DFT results

According to DFT-PBE, a slab cut parallel to the (010) plane of PtAuSn$_{8}$ (thickness ≈ 12 Å, indices referred to the ordered cell, Ga substituted for the outermost Sn) has a work function Φ of 3.9 eV.
At the DFT-PBEsol level, the (0 0 1) B31 RhGe surface (9.7 Å thick layer) shows a work function Φ of 4.6 eV.
According to DFT-PBEsol, the (11$\bar{2}$0) Au$_{2}$In$_{3}$Sn surface (R3m) (7.0 Å thick layer) has a work function Φ of 4.3 eV.
According to DFT-PBE, a slab cut parallel to the (001) plane of NiAl (thickness ≈ 10 Å, indices referred to the ordered cell, Sn substituted for the outermost Al) has a work function Φ of 4.1 eV.
According to r2SCAN+D3(BJ), a sheet of 1T-TaS2 (P-3m1) (5 layers) has a work function Φ of 5.1 eV. In the lab, TaS2 (P-3m1) shows a work function of 5.2 eV.
According to DFT-PBE, the (0 1 0) HfTiSi$_{4}$ surface (Amm2) (3.6 Å thick layer) has a work function Φ of 4.6 eV.
At the r2SCAN+rVV10 level, the (1 0 0) PdNiSi$_{2}$ surface (Pmn2$_{1}$) (8.5 Å thick layer) shows a work function Φ of 4.9 eV.
According to DFT-PBE, a slab cut parallel to the (101) plane of MnFe (film thickness ~8 Å, {111}-oriented with respect to the parent cubic axes, Pt in place of the outermost Mn) (remark: doubtful: the cells may be in different spin or electronic states, so their differences needn't come from the stated change) has a work function Φ of 5.2 eV.
At the DFT-r2SCAN level, the (1 1 0) AgCuAl$_{2}$ surface (P4mm) (4.0 Å thick layer) shows a work function Φ of 4.3 eV.
According to DFT-r2SCAN, the (11$\bar{2}$0) AgIn surface (P$\bar{6}$m2) (8.1 Å thick layer) has a work function Φ of 4.2 eV.
According to DFT-PBEsol, a slab cut parallel to the (110) plane of ScNbGa$_{2}$ (ca. 8 Å thick, outermost niobium exchanged for titanium) has a work function Φ of 3.8 eV.
At the DFT (LDA) level, the (1 0 0) YVAl$_{6}$ surface (I4mm) (8.0 Å thick layer) shows a work function Φ of 4.3 eV.
According to PBE+D3, the (110) surface of Li4CaN2 (I41/amd) (6.6 Å film) has a work function Φ of 3.3 eV.
According to optB86b-vdW, the (0 1 0) Nb$_{2}$As$_{3}$P surface (Cm) (5.0 Å thick layer) has a work function Φ of 4.5 eV.
According to r2SCAN+SOC, the (1 0 0) Na$_{3}$Sn surface (I4/mmm) (9.6 Å thick layer) has a work function Φ of 2.9 eV.
At the DFT-r2SCAN level, the (010) surface of AgInBi (Imm2) (10.6 Å film) shows a work function Φ of 4.2 eV.